First-principles data

Ba3GaN5W in C2/m (treated as non-magnetic) was studied in r2SCAN, where its volume equals 18.5 Å³/atom.
Within r2SCAN, Co5Ge3 in C2/c is found to have a density of 8.76 g/cm³, an energy above competing phases of 77 meV/atom, a cohesive energy of 4.41 eV/atom and a states at Fermi level of 0.36 per eV per atom.
Within r2SCAN, BCr8 in I4/mmm is found to have a magnetic moment of 0.10 μB/atom.
Within r²SCAN+rVV10, MgAuInSe2 in P21/m is found to have a density of 7.13 g/cm³, an energy above competing phases of 39 meV/atom, a cohesive energy of 3.56 eV/atom and a states at Fermi level of 0.08 per eV per atom.
Al2Ge in P-4m2 was studied in r2SCAN, where its density equals 3.11 g/cm³, its energy above competing phases equals 214 meV/atom, its cohesive energy equals 3.47 eV/atom and its states at Fermi level equals 0.49 per eV per atom.
Al5Be4In4LiN20Si6 in Pc was studied in G0W0 with the Wannier-Mott model (from r²SCAN) (remark: estimated for the indirect exciton, with the direct one at 4.99 eV, and with the binding by the Wannier-Mott model), where its calculated optical gap by G0W0 and the Bethe-Salpeter equation equals 4.80 eV.
Within PBEsol+DMFT at 600 K with a fixed double counting, paramagnetic, Hf2Mn3Mo in P63/mmc (double counting: fixed, kelvin: 600) is found to have a paramagnet's gap by DMFT of 0.0 eV, a mass enhancement by DMFT of 2.20, an electronic heat capacity coefficient γ by DMFT, per formula unit of 50.9 mJ/(mol K²), a lasting local moment by DMFT of 1.20 μB and an instantaneous local moment by DMFT of 2.41 μB.
iron germanium sulfide (Fe2GeS4) in P-42m was studied in r²SCAN+rVV10, where its largest atomic moment equals 3.09 μB, its magnetisation equals 0.00 T and its lead of parallel spins over the best other order equals -229 meV per magnetic atom. As measured, Fe2GeS4 (phase not stated) has an ordered moment of 3.6 μB (for Fe, 4.2 K, Fe II site).
CsCuNi3O8 in P63/mmc was studied in r²SCAN+U, where its volume equals 15.3 Å³/atom.
Within HSE06+D3, BN in R3m is found to have a volume of 5.8 Å³/atom. When BN (F-43m) is measured, the volume is 5.91 Å³/atom (diffraction).
Within HSE06, B1 lanthanum arsenide is found to have a calculated band gap of 0.00 eV.
Within r²SCAN+rVV10, F3In2 in C2/m is found to have a volume of 17.5 Å³/atom.
Ta2MoFe6 in I41/amd was studied in r2SCAN, where its volume equals 13.3 Å³/atom.
Within r2SCAN, Ba4CoS5 in Pmc21 is found to have a formation energy of -2.02 eV/atom.
Within HSE06+TS (on r²SCAN+rVV10's structures), BiS3Sb in R3m (scheme: MBD-FI, parts: layers) is found to have an exfoliation energy in HSE06+TS of 15.2 meV/Å².
Within HSE06, MgO4Zn3 in I-42m is found to have a calculated least direct gap of 3.08 eV. In the lab, Mg0.25Zn0.75O (alloy, wurtzite, P63mc) shows a band gap of 3.8 eV (film, 300 K, optical absorption).
Within r2SCAN, Ni3Pd4 in I4/mmm is found to have a formation energy of 0.02 eV/atom.
Within r2SCAN, F6PdSr in R-3 is found to have a calculated least direct gap of 2.66 eV.
Within HSE06, Cs3O2Pd in P42/mnm is found to have a calculated least direct gap of 1.73 eV.
Within r2SCAN, Be8Cr14Ni8O40U in P2/m is found to have a density of 5.20 g/cm³, an energy above competing phases of 61 meV/atom and a cohesive energy of 5.58 eV/atom.
Within r²SCAN+rVV10, BiNb2O7 in Pc is found to have a calculated least direct gap of 1.32 eV.
La2Mn3P4Pd9Te3 in P-6 was studied in PBEsol, where its density equals 8.66 g/cm³ and its states at Fermi level equals 0.43 per eV per atom.
LaO2Zr in P-3m1 was studied in r2SCAN, where its formation energy equals -2.75 eV/atom.
La4NiSb5 in P21/c was studied in r²SCAN+rVV10, where its volume equals 30.6 Å³/atom.
Within r²SCAN+U+rVV10, BiO3Ti in Pnma is found to have a largest atomic moment of 0.68 μB, a magnetisation of 0.00 T and a lead of parallel spins over the best other order of -3 meV per magnetic atom.
PtTe4Ti2 in Cm was studied in r²SCAN+rVV10, where its formation energy equals -0.75 eV/atom.
Within HSE06, Ca4Se3Te in R-3m is found to have a calculated least direct gap of 3.15 eV.
Within r2SCAN, WNiB in Pnma is found to have a volume of 10.2 Å³/atom.
OPtTh in P4/nmm was studied in r2SCAN, where its volume equals 18.2 Å³/atom.
Li2Na4Te9Ti3Zr in P3m1 was studied in r2SCAN, where its formation energy equals -0.99 eV/atom.
Within r2SCAN, AlO2Pt3 in P-3m1 (remark: the magnetic order is undecided) is found to have a largest atomic moment of 0.18 μB, a magnetisation of 0.03 T, a size of the spin polarisation at Fermi level of 9 % and a lead of parallel spins over the best other order of 0.0 meV per magnetic atom.
Within r²SCAN+rVV10, As4Br2O12Sr3 in P-3 is found to have a volume of 16.1 Å³/atom.